Calculated properties

According to r²SCAN+rVV10, tetragonal Mg4Te3Se in P-4m2, no. 115 has a theoretical energy gap of 2.76 eV. At the r²SCAN+rVV10 level, In6Ga6O15(AsO4)2 in P321 shows a volume per atom of 11.6 A^3/atom. At the r²SCAN+rVV10 level, KAgIn2S4 in Pma2 shows a crystallographic density Dx of 3.74 g/cm^3, an energy above the lowest-energy combination of other phases of 184 meV per atom and a cohesive energy of 3.38 eV atom⁻¹. According to r²SCAN+rVV10, tetragonal Li2MgSiTe4(1 0 1) surface in I-42m, no. 121 has a specific surface energy of 0.42 J m⁻². According to r2SCAN, K3Bi2(AsO4)3 in C2/c has a crystallographic density Dx of 5.12 g/cm^3, an energy above the lowest-energy combination of other phases of -25 meV per atom and a cohesive energy of 4.16 eV atom⁻¹. According to r²SCAN+rVV10, PdGaSnIrTe2 in P21/c has a magnetic moment of 0.00 μB per atom. At the r2SCAN level, hexagonal HfCo2(0001) surface in P6_3/mmc, no. 194 shows a specific surface energy of 2.56 J m⁻². According to r²SCAN+rVV10, rhombohedral CsTa3O6 in R-3, no. 148 has an incompressibility of 88 GPa. According to the study of a defect (r²SCAN, against HSE06's band edges), H in an interstitial position (H_i) in orthorhombic InS in Pnnm, no. 58 has a ΔHf of the defect at EF = E_VBM + Eg/2 in its most favorable growth limit of 1.21 eV. At the PBEsol ΔSCF, scaled to measurement level, orthorhombic CaGdLuO4 in Pnma, no. 62 shows a predicted lowest Ce³⁺ 4f → 5d excitation energy of 2.36 eV. At the r2SCAN level, hexagonal Sc3Ni7B2 in P6_3/mmc, no. 194 shows a crystallographic density Dx of 6.59 g/cm^3, an energy above the lowest-energy combination of other phases of -12 meV per atom, a cohesive energy of 5.30 eV atom⁻¹ and a Fermi-level density of states of 0.48 per eV per atom. According to r²SCAN+rVV10, the (110) surface of K2BaSiTe4 in I-42m has a specific surface energy of 0.33 J m⁻². At the r2SCAN level, tetragonal Mn2FeN3 in I4/mmm, no. 139 shows a volume per atom of 9.2 A^3/atom. At the HSEsol level, trigonal Ca6BeZn14Sb14 in P3, no. 143 (non-spin-polarized) shows a volume per atom of 24.8 A^3/atom. According to HSE06, rhombohedral Ge4Te3Se in R3m, no. 160 has a theoretical smallest valence-to-conduction band separation at the same k-point of 0.48 eV and a theoretical band gap including spin-orbit coupling of 0.42 eV. According to r2SCAN, monoclinic Cu2Al2TeS3 in C2, no. 5 has a crystallographic density Dx of 4.14 g/cm^3, an energy above the lowest-energy combination of other phases of 46 meV per atom and a cohesive energy of 4.05 eV atom⁻¹. According to r²SCAN+U, triclinic Ca2Cu6Pt7AuO24 in P-1, no. 2 has a G of 78 GPa and an elastic modulus (E) of 208 GPa. According to r2SCAN, cubic Nb3Pd in Pm-3n, no. 223 has a crystallographic density Dx of 9.23 g/cm^3, an energy above the lowest-energy combination of other phases of 25 meV per atom, a cohesive energy of 6.01 eV atom⁻¹ and a Fermi-level density of states of 1.04 per eV per atom. At the r2SCAN level, orthorhombic Rb6Al3H4F11 in Pmmm, no. 47 shows a magnetic moment of 0.00 μB per atom. According to HSE06, tetragonal AgAlSnSe4 in I-4, no. 82 has a volume per atom of 27.7 A^3/atom. At the HSE06 level, orthorhombic Ag2GeS3 in Cmc2_1, no. 36 shows a magnetic moment of 0.00 μB per atom. According to r2SCAN, tetragonal Pd4GaAl4 in P-4c2, no. 116 has an E_f of -0.56 eV atom⁻¹. At the r2SCAN level, Sr3NTe in Cmcm shows a G of 16 GPa and an elastic modulus (E) of 40 GPa. According to a hydrogen-like model (on r²SCAN's band mass), P on Ge's site in hexagonal-diamond Ge in P63/mmc (remark: a hydrogen-like estimate) has a depth of the deepest CTL from the closest band edge (HSE06 hybrid functional) of 0.01 eV and a P donor level below the conduction band minimum (HSE06) of 0.01 eV.